First-principles data

VSe2H (space group R3m), sheet, 3 layers by HSE06+D3(BJ) → theoretical minimum direct band gap 2.458 eV
TlO₃Cl (space group #160), (112̄0) facet, 8.9 Å thin film by GGA-PBEsol → theoretical minimum direct band gap 4.215 eV
ordered Ga₀.₆Al₀.₄P (space group #5) by HSE06 hybrid DFT → theoretical minimum direct band gap 2.837 eV
La₂ZnPtO₆ (space group #14), (010) facet, 8.6 Å thin film by GGA-PBEsol → theoretical minimum direct band gap 0.348 eV
ordered Cd₀.₂₅Zn₀.₇₅Te (space group #160), (112̄0) facet, 4.4 Å thin film by HISS → theoretical minimum direct band gap 3.365 eV
SiSe (space group Cmc21), sheet, 3 layers by HSE06+D3 (remark: doubtful) → theoretical minimum direct band gap 0.742 eV, orientationally averaged effective hole mass (harmonic average) 0.322 m_e
LiGaPb₂O₆ (space group #162), (101̄0) facet, 18.7 Å thin film by r2SCAN meta-GGA → theoretical minimum direct band gap 0.381 eV
InSbSe₃ (space group #62), (100) facet, 10.1 Å thin film by HSE06 hybrid DFT → theoretical minimum direct band gap 1.527 eV; vs observed: bulk InSbSe3 (Pnma): band gap 0.92 eV (optical measurement)
RbZnP (space group #194), (112̄0) facet, 4.1 Å thin film by HSE06 hybrid DFT → theoretical minimum direct band gap 1.801 eV
CsHg₂GaSe₄ (space group #23), (100) facet, 13.3 Å thin film by HSE06 hybrid DFT → theoretical minimum direct band gap 2.727 eV
Ag₂SiS₃ (space group #36), (100) facet, 11.4 Å thin film by GGA-PBEsol → theoretical minimum direct band gap 1.806 eV
Li₂O (space group #62), (001) facet, 8.7 Å thin film by GLLB-SC → theoretical minimum direct band gap 7.114 eV
Na₂ZrTeO₆ (space group #148), (112̄0) facet, 8.3 Å thin film by HSE06 hybrid DFT → theoretical minimum direct band gap 3.691 eV
In₅NP₂Sb₂ (space group #160), (112̄0) facet, 4.2 Å thin film by HSE06 hybrid DFT → theoretical minimum direct band gap 2.139 eV
ordered Cs₀.₄Li₀.₆At (space group #12), (010) facet, 9.6 Å thin film by HSEsol → theoretical minimum direct band gap 3.853 eV
TaN (space group #109), (110) facet, 13.3 Å thin film by MS0 → theoretical minimum direct band gap 0.721 eV
RhGaSe3 (space group P21/m), sheet, 3 layers by sX-LDA → theoretical minimum direct band gap 1.468 eV
ScIn₃GaN₅ (space group #160), (112̄0) facet, 3.4 Å thin film by r2SCAN+rVV10 → theoretical minimum direct band gap 1.488 eV
NaLiTa₂S₄ (space group #164) by GGA-PBEsol → theoretical minimum direct band gap 1.508 eV
ordered Rb₂S₀.₅Se₀.₅ (space group #166), (112̄0) facet, 8.3 Å thin film by GGA-PBEsol → theoretical minimum direct band gap 1.578 eV
SrB2C2, (100) film, about 8 Å thick ({110} on the underlying tetragonal axes) by HSE06 hybrid DFT → theoretical minimum direct band gap 2.131 eV
Be3N2, (10-10) film, about 7 Å thick, with Mg for the outermost Be by HISS → theoretical minimum direct band gap 2.123 eV
Hg3Zn2Te5 (space group Imm2), (010) surface, 11.2 Å film by DFT-LDA → theoretical minimum direct band gap 0.668 eV
Pb3TeO4I2 (space group Amm2), (010) surface, 11.4 Å film by HISS+SOC → theoretical minimum direct band gap 3.021 eV
MgLa₂HfO₆, (112̄0) slab, around 11 Å in thickness by HSE06 hybrid DFT → theoretical minimum direct band gap 5.230 eV
Ba₂N₂At (space group #15), (010) facet, 8.8 Å thin film by HSE06 hybrid DFT → theoretical minimum direct band gap 1.072 eV
YSc₂N₃ (space group #63), (100) facet, 5.7 Å thin film by HSE06 hybrid DFT → theoretical minimum direct band gap 2.198 eV
CsNa2H2F (space group Immm), (010) surface, 9.2 Å film by HSE06 hybrid DFT → theoretical minimum direct band gap 3.927 eV
KNa₂P (space group #59), (100) facet, 19.6 Å thin film by HSE06 hybrid DFT → theoretical minimum direct band gap 0.793 eV
ZnAlAsS (space group #160), (112̄0) facet, 9.8 Å thin film by r2SCAN+rVV10 → theoretical minimum direct band gap 2.328 eV
NaLi2LaP2 (space group P-3m1) by HSE06 hybrid DFT → theoretical minimum direct band gap 1.722 eV
ZnMoO4 (space group P2/c), (110) surface, 10.8 Å film by HISS → theoretical minimum direct band gap 4.827 eV; vs observed: ZnMoO4 (P2/c): optical gap 3.17 eV (at an unstated temperature, by optical absorption, on a powder of microcrystals)